First-principles data

We ran r²SCAN+D3(BJ) on NbWMo2S8 [Imm2, no. 44] and found that its maximum distance from S to its first-shell neighbors is 2.457 Å. We ran DFT-PBE on Na2ZrWCl6 [P-3m1, no. 164] and found that its crystallographic density Dx is 3.406 g cm⁻³, its mean NN distance is 2.618 Å, its unit-cell parameter a is 7.555 Å, its unit cell dimension c is 5.264 Å and its mean distance between the sodium site and the 12 closest atoms is 3.617 Å. When BaTiO2S [Pm, no. 6] is calculated with DFT-PBE, the formation energy per atom is -2.54 eV/atom. When WMoTe4 [P-6m2] is calculated with rVV10, the mean atomic volume is 26.6 Å3/atom. When Ru2Co2NiSi10 [Cm, no. 8] (+3% biaxial strain in the (001) plane, other dimensions held) is calculated with DFT-PBEsol, the density of states N(E) averaged over approximately EF ± 0.4 eV is 0.414 states/eV per atom, the strain energy is 27.75 meV atom⁻¹ and the direction-averaged in-plane stress σip (positive for tension) is 10.03 GPa. We ran EAM (force field) on L12 TiNi3 [Pm-3m] and found that its mean atomic volume is 12.2 Å3/atom. Experiment gives TiNi3 (P63/mmc) a volume of 11.67 Å³/atom (diffraction). When Sr2TiSnO6 [I4/m, no. 87] (at 2 GPa) is calculated with DFT (LDA), the mean atomic volume is 12.1 Å3/atom. When Nb3W2Mo [P3m1, no. 156] (-0.8% uniaxial strain along [11-20]) is calculated with optB88-vdW, the mean atomic volume is 17.0 Å3/atom.